HfCr3C2N2 (C2/m) | rMS-RPBEl (remark: doubtful: it includes the strain energy of another functional's geometry) | E_form: -0.18 eV atom⁻¹
C3H7NO2S (P212121) | r2SCAN+D3(BJ) | E_form: -0.49 eV atom⁻¹; vs measured: formation enthalpy = -534 kJ/mol
Zr7Ni6 (R-3m) | optPBE-vdW | E_form: -0.35 eV atom⁻¹
PtSrTl₆ (P4/mmm, No. 123) | AM05 (remark: doubtful: it includes the strain energy of another functional's geometry) | E_form: -0.09 eV atom⁻¹
Mo₂NbSe₂Te₄ (P3m1, No. 156) | r²SCAN (remark: doubtful: it includes the strain energy of another functional's geometry) | E_form: -0.52 eV atom⁻¹
GaMo₄Se₄Te₄ (F4̄3m, No. 216) | MS1 | E_form: -0.44 eV atom⁻¹
Cu₄ScZr₃ (I4/mmm, No. 139), ordered, space group I4/mmm, 42% unlike pairs | r²SCAN | E_form: -0.13 eV atom⁻¹
Bi₂GeS₂Te₂ (Pmm2, No. 25) | HSE06 | E_form: -0.11 eV atom⁻¹
Pb₂SSe₄Te₃Zn₆ (Fmm2, No. 42) | r²SCAN | E_form: -0.61 eV atom⁻¹
Hg₄SSe₃ (Pmm2, No. 25) | PBEsol+D3(BJ) (remark: doubtful: it includes the strain energy of another functional's geometry) | E_form: -0.14 eV atom⁻¹
Cd₄SSe₂Te (P1, No. 1), ordered, space group P1, 80% unlike pairs | PBEsol (remark: doubtful: it relaxed to a cell whose proportions differ from the given one's by over 8%) | E_form: -0.51 eV atom⁻¹
Sn₂Ti₃Zr₃ (P6̄m2, No. 187) | r2SCAN-L | E_form: -0.26 eV atom⁻¹
N₃Sc₂Ti (P3̄m1, No. 164) | PET-OMAD-S (machine-learned potential) | E_form: -2.07 eV atom⁻¹
AgCa₄N₂Sn (Amm2, No. 38) | SOGGA (remark: doubtful: it includes the strain energy of another functional's geometry) | E_form: -0.71 eV atom⁻¹
Be2SSe (I-42d) | PET-OMAD-S (machine-learned potential) | E_form: -0.95 eV atom⁻¹
C₃Nb₄Zr (P6₃/mmc, No. 194) | OFR2 (remark: doubtful: it includes the strain energy of another functional's geometry) | E_form: -0.57 eV atom⁻¹